First-principles data

ZrMnFe4 [F-43m] by r2SCAN meta-GGA -> largest atomic moment 3.71 μB, magnetisation 1.70 T, size of the spin polarisation at Fermi level 60 %, lead of parallel spins over the best other order 130 meV per magnetic atom
aluminum tungsten oxide (AlWO4) [C2/m, monoclinic] by r²SCAN+U -> net magnetic moment 0.00 μB/atom
KTaSi2O7 [P4bm, tetragonal], gap: own, wavelength: 589, thickness: 500 by r²SCAN with independent particles and r²SCAN's gap -> spread of the onset of absorption between polarisations 0.31 eV, absorption coefficient at 589 nm 0.00 per μm, limiting solar efficiency of a film 500 nm thick 0.0 %, electronic permittivity by independent particles 3.08, Abbe number 29.8
wurtzite boron arsenide by HSEsol -> electronic permittivity 8.77, lowest optical vibration at Γ 138 cm⁻¹, highest vibration at Γ, with the longitudinal shift 733 cm⁻¹
YBe2(BO3)2(OH)·H2O [P1, triclinic] by r²SCAN+rVV10 -> shear modulus 48 GPa, Young's modulus 120 GPa
Zr6ReOs2 intermetallic [I4/mcm, tetragonal] by r2SCAN meta-GGA -> density 9.98 g/cm³, energy above competing phases 63 meV/atom, cohesive energy 6.69 eV/atom, states at Fermi level 0.96 per eV per atom
bismuth iridate [P21, monoclinic] by r2SCAN meta-GGA -> shear modulus 60 GPa, Young's modulus 161 GPa
Na3BiSb2Se6 [P-1, triclinic], (11-1) slab by r2SCAN meta-GGA -> surface energy 0.26 J/m2
Al2B5 [C2/m] by r2SCAN meta-GGA -> formation energy -0.04 eV/atom
MgIn2SiP4 [I-4, tetragonal] by r²SCAN+rVV10 -> formation energy -0.42 eV/atom
Ti8ON4 [P-4m2, tetragonal] by r2SCAN meta-GGA -> net magnetic moment 0.00 μB/atom
NbOBr2 [C2] by vdW-DF-cx -> formation energy -1.61 eV/atom
rhenium nitride (Re3N) [P-6m2, hexagonal] by r2SCAN meta-GGA -> calculated band gap 0.00 eV
MnRuSn intermetallic [Cmcm, orthorhombic] by r2SCAN meta-GGA -> density 9.13 g/cm³, energy above competing phases 76 meV/atom, cohesive energy 4.36 eV/atom, states at Fermi level 0.62 per eV per atom
silver rhodium sulfide (AgRhS2) [R-3m, rhombohedral], element: Ag by r²SCAN+rVV10, harmonic -> lowest optical phonon at Γ (negative if imaginary) by r2SCAN 64 cm⁻¹, highest phonon at Γ without the LO shift by r2SCAN 405 cm⁻¹, lowest phonon among the waves that double the cell (negative if imaginary) by r2SCAN -22 cm⁻¹, most imaginary phonon (negative, or 0 if there is none) by r2SCAN -22 cm⁻¹, top of the phonon spectrum by r2SCAN 419 cm⁻¹
potassium molybdenum oxide (KMo2O4) [P-1, triclinic], temperature: 900, bands: hse06, carriers: electrons, doping: 19 by r²SCAN's bands fitted to HSE06's (with spin-orbit coupling) -> band gap of the bands used, in HSE06 with spin-orbit coupling 1.28 eV
La3Cu3Bi4 intermetallic [I-43d, cubic], temperature: 300, bands: hse06, carriers: holes, doping: 19 by phonons at Γ and the response to a field (r²SCAN+rVV10) -> static permittivity, as AMSET was given it 30.5, polar phonon's effective energy 15 meV
Os2TiAl intermetallic [P4/mmm, tetragonal], (103) slab by r2SCAN meta-GGA -> surface energy 3.01 J/m2
rubidium silver gallium sulfide (Rb3Ag2GaS4) [P21/c, monoclinic], temperature: 300 by r²SCAN+rVV10 -> lattice thermal conductivity in its best direction at 300 K by the Boltzmann equation in r2SCAN 0.45 W/(m K), mean lattice thermal conductivity with one isotope of each element at 300 K by the Boltzmann equation in r2SCAN 0.41 W/(m K), share of the heat-carrying phonons' scattering that is by four-phonon collisions at 300 K by the Boltzmann equation in r2SCAN 17.2 %, free path beyond which half of the heat is carried at 300 K by the Boltzmann equation in r2SCAN 10.9 nm, lattice thermal conductivity along a at 300 K by the Boltzmann equation in r2SCAN 0.41 W/(m K), lattice thermal conductivity along b at 300 K by the Boltzmann equation in r2SCAN 0.45 W/(m K)
ruthenium beryllium aluminum boride (RuBe3AlB) [R3m, rhombohedral] by HSE06 hybrid DFT -> calculated band gap 1.05 eV
lithium silicide (Li7Si2) [P-3m1, trigonal], (0001) slab by r2SCAN meta-GGA -> work function 3.08 eV
strontium calcium bismuth telluride (SrCa3BiTe3) [Pm-3m, cubic] by r²SCAN with the coupling to phonons -> Sommerfeld coefficient γ in r2SCAN 16.32 mJ/(mol K²)
Nd14Cu2P6S7 [R-3m, rhombohedral] by r²SCAN, for the best-conducting or the mean polarisation -> energy of the lowest plasmon for the best-conducting or the mean polarisation 1.86 eV
Li3Cd intermetallic [Pm-3m, cubic] by r2SCAN meta-GGA -> shear modulus 9 GPa, Young's modulus 25 GPa
erbium cobalt boride (Er2CoB6) [P4/mbm, tetragonal] by r2SCAN meta-GGA (remark: 4f moments left out) -> net magnetic moment 0.07 μB/atom
LaMoN3 [Pna21], temperature: 300 by Boltzmann equation in PET-MAD, on a structure that the potential relaxed and DFT didn't -> share of the lattice thermal conductivity that is tunnelling between modes at 300 K by the Boltzmann equation in a learned potential 8.63 %, share of the heat-carrying phonons' scattering that is by four-phonon collisions at 300 K by the Boltzmann equation in a learned potential 3.9 %, free path beyond which half of the heat is carried at 300 K by the Boltzmann equation in a learned potential 49.5 nm, lattice thermal conductivity along a at 300 K by the Boltzmann equation in a learned potential 3.98 W/(m K), lattice thermal conductivity along b at 300 K by the Boltzmann equation in a learned potential 5.19 W/(m K), lattice thermal conductivity along c at 300 K by the Boltzmann equation in a learned potential 5.28 W/(m K)
tungsten phosphide [P63/mmc, hexagonal] by r2SCAN meta-GGA -> volume 14.4 Å³/atom; vs measured: WP (Pnma): volume 14.39 Å³/atom (diffraction)
yttrium rhodium iridium telluride (Y2RhIrTe2) [I-42d, tetragonal], (102) slab by r²SCAN+rVV10 -> surface energy 1.19 J/m2
HoOs3IrP12 [R-3], (4-3-11) surface by r2SCAN meta-GGA -> surface energy 1.74 J/m2
β-aluminium titanate by r2SCAN meta-GGA (remark: without LO-TO splitting) -> highest zone-center phonon frequency 896 cm-1
magnesium nickel arsenide (Mg6Ni16As7) [Fm-3m, cubic] by a learned potential, Reuss's bound at 300 K, on a structure that the potential relaxed and DFT didn't -> Reuss bulk modulus at 300 K by a learned potential 134.4 GPa
molybdenum technetium germanide (MoTc2Ge) [P42/mmc, tetragonal], (100) slab by r2SCAN meta-GGA -> surface energy 1.84 J/m2